Nb5V2C3N4 (space group Imm2), +2.4% biaxial strain in the (001) plane by PET-OMAD-S (machine-learned potential) -> energy relative to the unstrained cell 18.24 meV/atom, mean in-plane stress, positive in tension 11.42 GPa
trigonal Te (space group P3121) by LDA (remark: doubtful) -> elastic constant C44 50.97 GPa, Poisson's ratio (Hill average) 0.240, longitudinal speed of sound in a polycrystal 3.358 km/s, transverse speed of sound in a polycrystal 1.965 km/s, elastic Debye temperature 206.7 K [lab value: C44 31.3 GPa (single crystal, 295 K, sound velocity), Poisson's ratio 0.33 (hexagonal), longitudinal speed of sound 2610 m/s (hexagonal, 293 K), transverse speed of sound 1.41 km/s (polycrystal, 98% dense, ultrasonic pulse-echo), Debye temperature 152 K (calorimetric, handbook value)]
CuIrAl (space group Pmmm) by PBEsol -> density 9.744 g/cm³, mean distance to the nearest neighbour 2.495 Å, lattice constant a 2.780 Å, lattice constant b 4.105 Å, lattice constant c 4.223 Å, mean distance from the Ir site to its 10 nearest neighbours 2.559 Å
Mg2HgS2Se (space group P3m1) by TPSS -> hole mass (harmonic mean over directions) 0.296 m_e
Si7C3 (space group R3m), +1.5% biaxial strain in the (0001) plane by MEAM (force field) -> energy relative to the unstrained cell 5.141 meV/atom, mean in-plane stress, positive in tension 3.911 GPa
BaSrHfTiO6 (space group F-43m), +3.6% biaxial (110) strain at constant perpendicular cell length by PET-OMat-S (machine-learned potential) -> energy relative to the unstrained cell 32.25 meV/atom, mean in-plane stress, positive in tension 8.912 GPa
Ti2SiGe (space group Pmmm) by PET-OMAD-S (machine-learned potential) (remark: without LO-TO splitting) -> highest zone-center phonon 362 cm-1
Ni2NBr (space group P-4m2) by PBEsol -> volume 14.5 Å³/atom